Compound & Symmetry & System & Functional & Result & expt. \\
\hline
Al2TeS & Fmmm & at 1 GPa & r²SCAN & cell parameter a 6.234 Å; b-axis lattice constant 11.04 Å; c-axis lattice parameter 11.53 Å; ρ 3.577 g/cm³; average nearest-neighbour interatomic distance 2.559 Å; shortest S–neighbor distance in the first coordination shell 2.249 Å & - \\
trigonal intermetallic ZrTi6Co3Pt18 & #164 & - & PBE & cell parameter a 5.551 Å; c-axis lattice parameter 15.81 Å & - \\
TaNbV2O10 & Pm & -1.2% biaxial strain in the (100) plane & r²SCAN & cell parameter a 4.024 Å; b-axis lattice constant 3.669 Å; c-axis lattice parameter 12.20 Å; ρ 4.940 g/cm³; average nearest-neighbour interatomic distance 1.758 Å; longest V–neighbour distance in the first coordination sphere 2.037 Å & - \\
orthorhombic vanadium niobium oxide (VNbO4) & #65 & under biaxial strain of +1% in the (010) plane & PBEsol & cell parameter a 6.634 Å; b-axis lattice constant 6.629 Å; c-axis lattice parameter 2.984 Å; ρ 5.261 g/cm³; average nearest-neighbour interatomic distance 1.983 Å; shortest O–neighbor distance in the first coordination shell 1.976 Å & - \\
tetragonal zinc chromium oxide (ZnCr2O4) & #141 & under biaxial strain of +1.5% in the (001) plane & PBEsol & cell parameter a 5.983 Å; c-axis lattice parameter 7.996 Å; ρ 5.415 g/cm³; average nearest-neighbour interatomic distance 1.971 Å; shortest Cr–neighbor distance in the first coordination shell 1.981 Å; longest Cr–neighbour distance in the first coordination sphere 1.991 Å & unstrained ZnCr2O4 (Fd-3m): density = 5.29 g/cm³ (298 K); unstrained ZnCr2O4 (I41/amd): a = 5.889, c = 8.317 Å (6.9 K, synchrotron X-ray powder diffraction) \\
monoclinic Nb3VC2N2 & #8 & [001] axis strained uniaxially by +2% & PBEsol & cell parameter a 7.461 Å; b-axis lattice constant 2.934 Å; c-axis lattice parameter 7.734 Å; ρ 7.523 g/cm³; average nearest-neighbour interatomic distance 2.155 Å; shortest C–neighbor distance in the first coordination shell 2.167 Å & - \\
hexagonal tin oxide (SnO2) & #180 & - & PBE & cell parameter a 6.034 Å; c-axis lattice parameter 6.646 Å; ρ 3.583 g/cm³; average nearest-neighbour interatomic distance 1.951 Å; shortest interatomic distance involving Sn 1.951 Å & SnO2 (rutile, P42/mnm): density = 6.994 g/cm³ \\
rhombohedral Si2O3H2 & #148 & - & r²SCAN+D3(BJ) & cell parameter a 8.863 Å; c-axis lattice parameter 14.76 Å; ρ 2.108 g/cm³; average nearest-neighbour interatomic distance 1.526 Å & a = 9.131, c = 15.357 Å (diffraction), density = 1.88 g/cm³ (293 K) \\
tetragonal HfSiO4 & #113 & P = 2.5 GPa & r²SCAN & cell parameter a 4.469 Å; c-axis lattice parameter 5.946 Å; ρ 7.569 g/cm³; average nearest-neighbour interatomic distance 1.826 Å & HfSiO4 (zircon type (hafnon), I41/amd) at ambient pressure: density = 6.97 g/cm³ (synthetic) \\
Ga2AlP3 & I-4m2 & +1.5% biaxial strain in the (001) plane & PBEsol & cell parameter a 3.912 Å; c-axis lattice parameter 16.10 Å; ρ 3.496 g/cm³; average nearest-neighbour interatomic distance 2.371 Å; shortest Ga–neighbor distance in the first coordination shell 2.370 Å; longest Ga–neighbour distance in the first coordination sphere 2.373 Å & - \\
tetragonal Al4As3PO16 & #82 & [001] axis strained uniaxially by -1.5% & PBE & cell parameter a 7.318 Å; c-axis lattice parameter 14.97 Å; ρ 2.566 g/cm³; average nearest-neighbour interatomic distance 1.679 Å; shortest Al–neighbor distance in the first coordination shell 1.755 Å; longest Al–neighbour distance in the first coordination sphere 1.766 Å & - \\
Mo2Re2SSe7 & P3m1 & - & r²SCAN+D3(BJ) & cell parameter a 3.294 Å; c-axis lattice parameter 25.48 Å; ρ 7.973 g/cm³; average nearest-neighbour interatomic distance 2.499 Å; shortest Re–neighbor distance in the first coordination shell 2.498 Å; longest Re–neighbour distance in the first coordination sphere 2.522 Å & - \\
tetragonal silver indium gallium sulfide (Ag2InGaS4) & #82 & P = 2 GPa & PBE & cell parameter a 5.790 Å; c-axis lattice parameter 10.94 Å; ρ 4.786 g/cm³; average nearest-neighbour interatomic distance 2.383 Å; shortest In–neighbor distance in the first coordination shell 2.487 Å; longest In–neighbour distance in the first coordination sphere 2.487 Å & - \\
monoclinic yttrium tantalum niobium oxide (Y6TaNbO14) & #12 & - & PBE & cell parameter a 10.54 Å; b-axis lattice constant 7.447 Å; c-axis lattice parameter 7.509 Å; ρ 5.812 g/cm³; average nearest-neighbour interatomic distance 2.102 Å; β angle of the conventional unit cell 90.02 deg & - \\
orthorhombic zirconium hafnium nitride (ZrHfN2) & #59 & - & PBE & cell parameter a 3.171 Å; b-axis lattice constant 5.468 Å; c-axis lattice parameter 5.496 Å; ρ 10.38 g/cm³; average nearest-neighbour interatomic distance 2.271 Å; shortest Zr–neighbor distance in the first coordination shell 2.304 Å & - \\
monoclinic indium gallium aluminum nitride (InGaAl2N4) & #6 & [100] axis strained uniaxially by +1.5% & PBEsol & cell parameter a 5.332 Å; b-axis lattice constant 3.210 Å; c-axis lattice parameter 5.596 Å; ρ 5.107 g/cm³; average nearest-neighbour interatomic distance 1.934 Å; shortest N–neighbor distance in the first coordination shell 1.874 Å & - \\
monoclinic CoNiGeSi & #4 & [010] axis strained uniaxially by +1% & PBEsol & cell parameter a 4.500 Å; b-axis lattice constant 4.543 Å; c-axis lattice parameter 4.508 Å; ρ 7.869 g/cm³; average nearest-neighbour interatomic distance 2.349 Å; shortest Ge–neighbor distance in the first coordination shell 2.364 Å & - \\
rhombohedral strontium calcium oxide (SrCaO2) & #166 & - & LDA & cell parameter a 3.462 Å; c-axis lattice parameter 17.02 Å; ρ 4.504 g/cm³; average nearest-neighbour interatomic distance 2.427 Å & - \\
trigonal Mg3H4O5 & #164 & - & rev-vdW-DF2 & cell parameter a 3.099 Å; c-axis lattice parameter 12.03 Å; ρ 2.603 g/cm³; average nearest-neighbour interatomic distance 1.347 Å & - \\
orthorhombic Ta2AsP & #44 & under biaxial strain of +1% in the (001) plane & PBE & cell parameter a 3.413 Å; b-axis lattice constant 3.454 Å; c-axis lattice parameter 11.49 Å; ρ 11.47 g/cm³; average nearest-neighbour interatomic distance 2.570 Å; shortest P–neighbor distance in the first coordination shell 2.536 Å & - \\
monoclinic hafnium platinum selenide (HfPtSe4) & #10 & under biaxial strain of -1.5% in the (100) plane & PBE+D3(BJ) & cell parameter a 5.956 Å; b-axis lattice constant 3.687 Å; c-axis lattice parameter 6.020 Å; ρ 8.668 g/cm³; average nearest-neighbour interatomic distance 2.571 Å; shortest Hf–neighbor distance in the first coordination shell 2.644 Å & - \\
Cs2TeI6 & Fm-3m & - & PBEsol & cell parameter a 11.61 Å; ρ 4.903 g/cm³; average nearest-neighbour interatomic distance 3.193 Å; shortest Te–neighbor distance in the first coordination shell 2.933 Å; longest Te–neighbour distance in the first coordination sphere 2.933 Å & a = 11.691 Å (single crystal, 293 K, single-crystal X-ray diffraction), density = 4.7 g/cm³ (cubic) \\
tetragonal sodium copper sulfide (NaCuS) & #129 & - & PBEsol & cell parameter a 3.862 Å; c-axis lattice parameter 6.590 Å; ρ 4.006 g/cm³; average nearest-neighbour interatomic distance 2.557 Å; shortest S–neighbor distance in the first coordination shell 2.407 Å; longest S–neighbour distance in the first coordination sphere 2.407 Å & - \\
monoclinic TaSbO5 & #6 & under biaxial strain of -1.6% in the (100) plane & LDA & cell parameter a 3.847 Å; b-axis lattice constant 3.752 Å; c-axis lattice parameter 6.583 Å; ρ 6.843 g/cm³; average nearest-neighbour interatomic distance 1.902 Å; shortest Sb–neighbor distance in the first coordination shell 1.877 Å & - \\